Computed values

high-temperature clinoenstatite (MgSiO3) (space group C2/c) / DD-r²SCANH / lowest direct band-to-band transition energy minus band gap in DD-r2SCANH 0.15 eV
N4 Yb4 Zr1 (space group No. 10) / r2SCAN meta-GGA (remark: the magnetic order is undecided) / site magnetic moment (max.) 0.60 Bohr magnetons / μ0M 0.00 T / modulus of the electron spin polarization P(EF) 0.00 % / energy by which FM order is favored over the best competing order -2 meV per magnetic atom
Ni2 Sn1 Zr2 (space group No. 127) / r2SCAN meta-GGA / bulk modulus K 146 GPa
Zn2SiO4-III (space group Pnma) / HSE06 hybrid DFT / calculated minimum direct band gap 4.71 eV; vs measured: Zn2SiO4 (willemite, R-3): band gap 5.4 eV
Ge2 O5 Zn1 (space group No. 63) / HSE06 hybrid DFT / calculated minimum direct band gap 3.82 eV / mass per unit volume 5.67 g/cc / signed distance to the hull of all other phases (positive above) 105 meV/atom
Li3HgZn2In3S9 (space group Cm) / HSE06 hybrid DFT / calculated Eg (with SOC) 2.63 eV
Ca1 Hf1 O3 (space group No. 204) / r2SCAN meta-GGA / net magnetic moment μ 0.00 μB/atom
BaSi2S5 (space group I-42d) / r2SCAN meta-GGA / calculated Eg 3.29 eV
Ni3 O8 V2 (space group No. 53) / r²SCAN+U / modulus of elasticity in shear 69 GPa / Young's modulus of elasticity 179 GPa
Au1 Pt3 (space group No. 166) / r2SCAN meta-GGA / ΔHf 0.02 eV per atom
Ag16Cd7TcSi8Te8Se24 (space group Cm) / r²SCAN+rVV10 / ΔHf -0.30 eV per atom
Cs2 Mn1 Se2 (space group No. 84) / r²SCAN+rVV10 / net magnetic moment μ 0.00 μB/atom
Al1 O32 Ti15 (space group No. 5) / r²SCAN+U / ΔHf -3.24 eV per atom
Bi1 Se6 Sn5 (space group No. 12) / rev-vdW-DF2 / mass per unit volume 6.39 g/cc / density of states at the Fermi level 0.332 per eV per atom
Cu1 Ge7 O48 V16 (space group No. 2) / r²SCAN+U / mass per unit volume 4.78 g/cc / signed distance to the hull of all other phases (positive above) 65 meV/atom
CaSnAs (space group P4/nmm) / DFT (PBEsol) / modulus of elasticity in shear 25 GPa / Young's modulus of elasticity 64 GPa
B2 Li1 N2 (space group No. 8) / r²SCAN+rVV10 / ΔHf -1.10 eV per atom
As1 Br1 Sn1 (space group No. 88) / r²SCAN+rVV10 / net magnetic moment μ 0.00 μB/atom
ordered Mg0.75Zn0.25Te(110) slab (space group No. 215), atoms: as cut, against: water / r²SCAN+rVV10 (remark: from the mean of two faces 0.4 eV apart) / ionization potential (semilocal DFT) 5.23 eV / E_vac − E_CBM (semilocal DFT) 2.82 eV
calcium ferrite-type CaAl2O4 (space group Pnma), interstitial Ag / r²SCAN, against HSE06's band edges / position of the defect's donor level below E_CBM 1.23 eV / acceptor level above the VBM 5.52 eV / ionisation energy of the defect's deepest level with respect to the closer band edge 1.83 eV
Lu4 O9 Sr3(01-15) slab (space group No. 146) / r2SCAN meta-GGA / surface formation energy 1.26 J m⁻²
Mg2CuZn3 (space group P63/mmc) / r2SCAN meta-GGA / ΔHf -0.20 eV per atom
La3 S6 Y1 (space group No. 11) / r²SCAN+rVV10 / bulk modulus K 80 GPa
ordered In0.9375Ga0.0625S (space group No. 6) / r²SCAN+rVV10 / ΔHf -0.70 eV per atom
Al6 Mo3 Si4 (space group No. 194) / r2SCAN meta-GGA / mean formation energy of a set of vacancies 1.03 eV
O25 Ti12 (space group No. 8), gap: HSE06, wavelength: 589, thickness: 500 / r²SCAN with independent particles and HSE06's gap / polarization-dependent absorption edge shift 0.49 eV / linear absorption coefficient at a wavelength of 589 nm 0.00 per μm / theoretical maximum solar cell efficiency for a film 500 nm thick 0.0 % / ε∞ (IPA) 4.94 / Abbe number 21.9
Heusler Ni2MnSb (space group No. 225) / r2SCAN meta-GGA / site magnetic moment (max.) 3.86 Bohr magnetons / μ0M 0.92 T / modulus of the electron spin polarization P(EF) 20 % / energy by which FM order is favored over the best competing order 8 meV per magnetic atom; vs measured: saturation moment per atom 0.925 μB (low-temperature magnetization)
Au2 B4 Ti3 (space group No. 164) / r2SCAN meta-GGA / modulus of elasticity in shear 112 GPa / Young's modulus of elasticity 281 GPa
Cu1 F6 Li1 Se2 Sr4 (space group No. 115) / HSE06 hybrid DFT / calculated minimum direct band gap 3.26 eV / calculated Eg (with SOC) 3.18 eV
Al1 Br6 Cl2 Pa1 (space group No. 6), shells: Br 4p Cl 3p / PBEsol-1/2 on Br 4p and Cl 3p / ΔEg (smallest vertical gap minus band gap, PBEsol-1/2 on the Br 4p and Cl 3p shells) 0.01 eV
Br10 Pt1 Tb6 (space group No. 2) / HSE06 hybrid DFT (remark: 4f levels left out) / calculated minimum direct band gap 1.19 eV / calculated Eg (with SOC) 1.02 eV
Li2 Se12 Ta7 (space group No. 162) / r2SCAN meta-GGA / Wulff-averaged surface energy 0.58 J m⁻² / proportion of the equilibrium particle surface occupied by the dominant facet type 54 % / degree of flatness of the equilibrium particle shape 2.37 / elongation of the crystal's equilibrium form 1 / E_form (5 nm NP) -0.890 eV per atom